With Hartree-Fock, we obtain for Mg₄ZnCdO₆ in C2/m a cell volume per atom of 10 Å³ per atom.
Calculations on Sn5GeSi3C in Cm (-3% biaxial strain in the (001) plane) with HSE12 yield a calculated electronic band gap of 0.0 eV.
With r²SCAN+D3(BJ)-ATM, we obtain for PdRuGe in P6₃/mmc a cell volume per atom of 14 Å³ per atom.
Calculations on cadmoselite (CdSe) (pressure: 2 GPa) with r2SCAN meta-GGA yield a cell volume per atom of 28 Å³ per atom. In experiments on CdSe (P63mc) at ambient pressure, the volume is 28.05 Å³/atom (diffraction).